| formula | space group | system | experimental value | method | result |
|---|---|---|---|---|---|
| ferroelectric orthorhombic hafnium(IV) oxide | - | (100) in-plane biaxial strain of +2% | unstrained HfO2 (phase not stated): thermal conductivity 1.73 W/(m K) (ceramic, density 9.0 g/cm3) | PBEsol | lowest optical phonon frequency at Γ (imaginary shown as negative) 111.8 1/cm; directionally averaged lattice thermal conductivity κL at 300 K 8.888 W/(m K); κl,avg (300 K, no isotope scattering) 8.908 W/(m K) |
| Co4NiSc5 | P4/mmm, No. 123 | +2.4% [100] uniaxial strain | - | PBEsol+SOC | DOS within ~0.2 eV of EF 0.519 states/eV per atom; largest local magnetic moment (spin contribution) 0.567 μ_B; highest atom-resolved orbital moment mL in absolute value 0.031 μ_B |
| W2SSe3 | P-1 | - | - | rev-vdW-DF2 | mean atomic volume 20.9 Å³/atom |
| LiAgSe | Cmme | on the lattice of LiAgS | - | HSE06 | calculated min. direct gap 3.177 eV |
| Au3Fe | I4/mmm, No. 139 | - | Au3Fe (alloy, Fm-3m): ordered moment 3 μB (for Fe, SQUID magnetometry) | PBEsol | C12 154.1 GPa; C13 164.7 GPa; C33 196.1 GPa; C44 58.93 GPa; largest local magnetic moment (spin contribution) 3.120 μ_B; ν (Hill average) 0.412 |
| Nb2GaC | R-3m | - | - | optB86b-vdW | E_f -0.53 eV atom⁻¹ |
| Li2MgSe4Zr | P2/m, No. 10 | - | - | HSE06 | calculated min. direct gap 1.302 eV; hole conductivity effective mass (directional harmonic mean) 0.445 m0 |
| SrNi2Zn3 | P6/mmm | - | - | MS0 | DOS within ~0.2 eV of EF 0.506 states/eV per atom |